Within PBE, Co3NiSi8 [Cmmm] (at 10 GPa) is found to have a mean density of states in a window of roughly ±0.4 eV centred on E_F of 0.241 states/eV per atom. Within PET-OMAD-S (machine-learned potential), AgCuAl2 [P2/m] (+2.4% biaxial strain in the (001) plane, other dimensions held) (remark: without LO-TO splitting) is found to have a highest optical phonon frequency at Γ of 334 cm^-1. Within PET-OMAD-S (machine-learned potential), In4NP3 [Amm2] is found to have an E_form of 0.0 eV atom⁻¹. ordered PbSi1.5Ge1.5C [R3m] (on the lattice of Sn2Si3C2Ge3) was studied in PBE, where its ⟨d_NN⟩ equals 2.172 Å and its average first-shell bond length around the Pb site equals 2.492 Å. Within PBE0, GaB3N2P2 [Amm2] is found to have a calculated band gap of 1.3 eV. InBNP [P3m1] was studied in SCAN (remark: without LO-TO splitting), where its highest optical phonon frequency at Γ equals 923 cm^-1. Pb2TiSnO6 [P4/mmm] was studied in PBE (remark: doubtful), where its electron effective mass equals 0.76 m_e. TiFe [Pm-3m] (+1.2% biaxial strain in the (001) plane) was studied in r2SCAN, where its mean density of states in a window of roughly ±0.2 eV centred on E_F equals 0.189 states/eV per atom, its average Fermi velocity equals 5.820 10⁵ m/s, its energy difference ΔE with respect to the unstrained lattice equals 5.496 meV per atom and its direction-averaged in-plane stress σ_ip (positive for tension) equals 5.614 GPa. Within PBE, ordered CsSnBr1.5I1.5 [Pmmm] (+1.5% biaxial strain in the (001) plane, other dimensions held) is found to have a calculated direct gap E_g,dir of 0.597 eV. Experiment gives unstrained CsSnBr1.5I1.5 (alloy, Pm-3m) a band gap of 1.56 eV (diffuse reflectance). Cd4HgS5 [P3m1] (P3m1 order with 10% unlike pairs) was studied in Stillinger-Weber (force field), where its energy difference ΔE with respect to the P3m1 arrangement having 20% dissimilar-atom pairs equals 0.000 meV per atom. Within PBEsol, Fe3Co2Ni2 [Cm] (+1.5% biaxial strain in the (010) plane) is found to have a lattice constant a of 8.519 Å, a b lattice parameter of 3.912 Å, a c of 4.677 Å, a mass density of 8.630 g cm⁻³, a ⟨d_NN⟩ of 2.384 Å and a shortest bond length from Ni to its first coordination sphere of 2.378 Å. ordered SnSe0.5Te0.5 [R-3m] (at 3 GPa) was studied in PET-OMat-S (machine-learned potential) (remark: without LO-TO splitting), where its highest optical phonon frequency at Γ equals 131 cm^-1. Sn3S2Se4 [P-3m1] (P-3m1 order with 17% unlike pairs) was studied in HSE06, where its calculated direct gap E_g,dir equals 1.756 eV. zinc-blende GaP [F-43m] was studied in PW91, where its atomic volume equals 21 Å3/atom. Measurements on it find a volume of 20.24 Å³/atom (diffraction). W2CoAl5 [P4/mmm] was studied in PBEsol, where its mean density of states in a window of roughly ±0.2 eV centred on E_F equals 0.427 states/eV per atom, its spin polarization near the Fermi level equals -54.94 % and its largest local spin magnetic moment μ_spin equals 1.255 μ_B. Ga3AlNAs3 [Cm] was studied in PBE, where its atomic volume equals 20 Å3/atom. cotunnite-type SnCl2 [Pnma] (+1.5% biaxial strain in the (100) plane) was studied in rev-vdW-DF2 (remark: doubtful), where its electron effective mass equals 1.21 m_e. Cd2AsCl [R3m] was studied in PBEsol, where its lattice constant a equals 4.416 Å, its c equals 20.45 Å, its mass density equals 4.836 g cm⁻³ and its ⟨d_NN⟩ equals 2.596 Å. GeFCl [P4/nmm] was studied in r2SCAN, where its electron effective mass equals 0.50 m_e. HfSi3C4 [P3m1] was studied in mBJ, where its electron effective mass equals 0.54 m_e. PdNi3Ge2Si2 [Pm] (-0.5% biaxial strain in the (001) plane) was studied in PBEsol, where its lattice constant a equals 5.326 Å, its b lattice parameter equals 3.385 Å, its c equals 5.828 Å, its mass density equals 7.647 g cm⁻³, its ⟨d_NN⟩ equals 2.327 Å and its shortest bond length from Si to its first coordination sphere equals 2.231 Å. A sheet of Mn2VSbTe5 was studied in MS2, where its mean density of states in a window of roughly ±0.2 eV centred on E_F equals 0.265 states/eV per atom, its spin polarization near the Fermi level equals 45.18 % and its largest local spin magnetic moment μ_spin equals 4.165 μ_B. Hf2Cd [I4/mmm] was studied in PET-OMAD-S (machine-learned potential), where its atomic volume equals 21 Å3/atom. Rb2InScSe4 [I-42m] was studied in PBEsol, where its mass density equals 4.574 g cm⁻³, its ⟨d_NN⟩ equals 2.800 Å, its lattice constant a equals 8.294 Å, its c equals 6.826 Å and its mean bond length between the Sc site and its 4 nearest neighbours equals 2.592 Å.